Te2P2O9 [Cc], +1.5% uniaxial strain along [100] | DFT (PBEsol) | lattice constant a 5.458 Å | lattice constant b 13.57 Å | lattice constant c 9.602 Å | density 4.424 g/cm³ | mean distance to the nearest neighbour 1.640 Å | shortest distance from O to its first shell of neighbours 1.552 Å [measured: Te2P2O9 (Cc): a = 5.382, b = 13.699, c = 9.587 Å (single crystal, 298 K, single-crystal X-ray diffraction, on the paper's own axes)]
VNbCN [R3m], -2.4% biaxial strain in the (0001) plane | PBE+D2 | density of states within about 0.2 eV of the Fermi level 0.422 states/eV per atom | mean Fermi velocity 4.748 10⁵ m/s